- Mg2Ir2Al [Immm]: r²SCAN atomic volume 17 A^3/atom
- Ir2ZnSi [Cmcm, #63]: r²SCAN atomic volume 14 A^3/atom
- HfMnSi2 [Immm, #71]: r²SCAN atomic volume 14 A^3/atom
- Ca4Zn3In [I4/mmm, #139]: r²SCAN atomic volume 25 A^3/atom
- VNi2Zn [P4/mmm]: r²SCAN atomic volume 12 A^3/atom
- BaSr3Si2 [Pmc21]: r²SCAN atomic volume 35 A^3/atom
- Sr2ZnHfS5 [Cmc21, #36]: r²SCAN atomic volume 23 A^3/atom
- Sr2PuCl8 [C2/m, #12]: r2SCAN+U atomic volume 30 A^3/atom
- Sr2Al3 [Fdd2, #43]: r²SCAN atomic volume 28 A^3/atom
- Eu2Cu(SO4)2(TeO3)2 [P-1, #2]: r2SCAN+U atomic volume 14 A^3/atom [experiment: volume = 13.73 Å³/atom (298 K, diffraction)]
- MoIr2Pt [Ama2, #40]: r²SCAN atomic volume 15 A^3/atom
- AuS2Br [C2221]: r2SCAN+rVV10 atomic volume 26 A^3/atom
- Ta5W4Cr [P4/mmm, #123]: r²SCAN atomic volume 16 A^3/atom
- CrNb2Se2S4 [Pm, #6]: r2SCAN+rVV10 atomic volume 20 A^3/atom
- Y2RhSb [P21/m, #11]: r²SCAN atomic volume 25 A^3/atom
- copper(II) tantalate [Imm2, #44]: r²SCAN atomic volume 12 A^3/atom
- Lu2GeO5 [P21/c]: r²SCAN atomic volume 13 A^3/atom
- La2OsO5 [I4/m]: r²SCAN atomic volume 15 A^3/atom
- thallium hexachloroosmate [C2/m, #12]: r2SCAN+rVV10 atomic volume 25 A^3/atom
- CsCu(SO4)2 [C2/m]: r²SCAN atomic volume 15 A^3/atom
- TaAlB [Cmcm, #63]: r²SCAN atomic volume 12 A^3/atom
- KH2SeI [Pmma, #51]: r2SCAN+rVV10 atomic volume 31 A^3/atom
- CsPbVS4 [P21/m, #11]: r2SCAN+rVV10 atomic volume 29 A^3/atom
- Ba3RhAu [P21/m, #11]: r²SCAN atomic volume 38 A^3/atom